Calculated properties

Q: What does HSE06 give for Zr3TiO8 (space group P-43m) (at 7.5 GPa)?
A: The calculated smallest direct gap is 5.288 eV and the hole mass (harmonic mean over directions) is 2.223 m_e.

Q: What does r2SCAN+D4 give for C14H10N2 (space group P21/c)?
A: The calculated smallest direct gap is 2.771 eV.

Task: estimate the DD-r2SCANH result for Na3ClI2 (space group Imm2).
Answer: calculated smallest direct gap 6.430 eV

Q: What does MN12-SX give for ZrSi5C6 (space group P-4m2)?
A: The calculated smallest direct gap is 1.685 eV.

Task: estimate the HSE12 result for ordered Zn0.375Hg0.625Se0.5Te0.5 (space group Cm).
Answer: calculated smallest direct gap 0.434 eV

Q: What does HSE06 give for SiO2 (space group P21) ([100]–[010] shear strain: +4.5%)?
A: The calculated smallest direct gap is 7.408 eV, the hole mass (harmonic mean over directions) is 2.087 m_e, the energy relative to the unstrained cell is 2.516 meV/atom and the shear stress is 1.158 GPa.
In the lab, unstrained SiO2 (P42/mnm) shows an optical gap of 8.75 eV (single crystal, 290 K, optical absorption threshold).

Task: estimate the HSE06 result for Al2B4As3PSb2 (space group Cm) (+3% axial strain along [010] at fixed cross-section).
Answer: calculated smallest direct gap 0.994 eV, hole mass (harmonic mean over directions) 0.260 m_e, energy relative to the unstrained cell 9.844 meV/atom and uniaxial stress, positive in tension 5.742 GPa

Q: What does HSE06 give for ScRhH6 (space group R-3m) (fixed YRhH6 cell)?
A: The calculated smallest direct gap is 1.551 eV.